Crystal  Space group  System  experiment  Theory  Remark  Result
Nb2TiTaC4  P3m1  -  -  MACE-MPA-0 (machine-learned potential)  doubtful: the cell is unstable against strain in DFT  C11 283.7 GPa; C12 301.4 GPa; C13 103.1 GPa; C33 323.7 GPa; C44 78.52 GPa
intermetallic Fe$_2$Pd$_3$Ni$_3$  #6  +0.75% biaxial strain in the (001) plane  -  AM05  -  near-Fermi-level density of states (DOS, window half-width ≈ 0.2 eV) 1.064 states/eV per atom; spin polarization near the Fermi level -65.83 %; maximum spin magnetic moment on a single atom 2.812 Bohr magnetons
calcium magnesium hafnium carbide (CaMg$_2$Hf$_9$C$_3$)  #164  -  -  v2-sregTM  -  near-Fermi-level density of states (DOS, window half-width ≈ 0.4 eV) 0.642 states/eV per atom
Mg6SSe4Te  P3m1  -  -  PBEsol  -  volume 27 Å³/atom
Ba3Bi2  R-3c  -  -  PBEsol  -  C33 22.09 GPa; C44 6.51 GPa; isotropic Poisson ratio (VRH) 0.377; polycrystalline longitudinal sound velocity 2.339 km s⁻¹; transverse wave speed c$_T$ in a polycrystalline solid 1.040 km s⁻¹; Debye temperature from elastic constants 93.58 K
Zn4SSe2Te  Pmm2  -  -  Stillinger-Weber (force field)  -  lowest zone-center optical phonon frequency (negative if imaginary) 80.50 cm^-1
titanium telluride (Ti$_7$Te)  #225  at 9 GPa  -  r2SCAN  -  volume 16 Å³/atom
ordered InAs$_{0.2}$Sb$_{0.8}$  #160  -  -  r2SCAN  -  volume 34 Å³/atom
B6Bi  R-3m  -  -  PET-OMAD-S (machine-learned potential)  -  B$_0$ 152 GPa
tetragonal GaAsS4  I-4, #82  -  -  r2SCAN  without LO-TO splitting  highest optical phonon frequency at Γ 411 cm^-1
Sr3WO6  C2/m  -  -  WC  -  electron effective mass m* 0.93 m_e
γ-Ti$_3$O$_5$  #15  -  Ti3O5 (monoclinic, C2/m): formation enthalpy -2459.1 kJ/mol (298 K)  WC  -  E$_{form}$ -3.2 eV atom⁻¹
Ti5Cu3Ru2  P3m1  -  -  PBEsol  -  volume 14 Å³/atom
HfPdRuGa  F-43m  -  -  PBEsol  -  near-Fermi-level density of states (DOS, window half-width ≈ 0.2 eV) 0.650 states/eV per atom; average electron speed at the Fermi level 4.128 10⁵ m/s; C11 173.7 GPa; C12 206.7 GPa; C44 77.50 GPa
SiO$_2$  #230  -1.5% biaxial strain in the (111) plane  unstrained SiO2 (P42/mnm): optical gap 8.75 eV (single crystal, 290 K, optical absorption threshold)  PBEsol  -  calculated E$_g$ (direct) 5.705 eV
fluorite-type PtSn2  Fm-3m  +4.5% shear strain between [110] and [001]  -  PET-MAD-S 1.6 (machine-learned potential)  -  E$_{strain}$ 2.397 meV atom⁻¹; shear stress 0.781 GPa